At the r2SCAN+rVV10 level, orthorhombic nickel(II) sulfide (NiS) (No. 51) shows an E_form of -0.28 eV per atom. Measurements on NiS (α) find a formation enthalpy of -82 kJ/mol, or -0.425 eV/atom. According to r2SCAN meta-GGA, c-boron phosphide has an E_form of -0.48 eV per atom. In the lab, it shows a formation enthalpy of -115.5 kJ/mol (298 K, fluorine combustion calorimetry). At the r2SCAN+U level, monoclinic NiLu2O5 (No. 15) shows an E_form of -2.67 eV per atom. At the r2SCAN meta-GGA level, orthorhombic Ni3Ba3As4 (No. 63) shows an E_form of -0.89 eV per atom. At the r2SCAN meta-GGA level, kappa-alumina (spin-paired calculation) shows an E_form of -3.28 eV per atom. As measured, Al2O3 (κ, Pna21) has a formation enthalpy of -1666.5 kJ/mol (298 K). At the r2SCAN meta-GGA level, Mg2Ga2O5 (C2) shows an E_form of -2.49 eV per atom. At the r2SCAN meta-GGA level, CrNb5O6 (P4/mmm) shows an E_form of -2.14 eV per atom. According to r2SCAN meta-GGA, monoclinic IrLa2O4 (No. 12) has an E_form of -2.41 eV per atom. According to r2SCAN+U, orthorhombic GaNiF5 (No. 20) has an E_form of -2.63 eV per atom. At the r2SCAN meta-GGA level, tetragonal NbGe6 (No. 139) shows an E_form of 0.23 eV per atom. At the r2SCAN+rVV10 level, Sc2MnAlBi (P-6m2) shows an E_form of -0.44 eV per atom. According to r2SCAN meta-GGA, tetragonal Al3HfSi (No. 119) has an E_form of -0.31 eV per atom.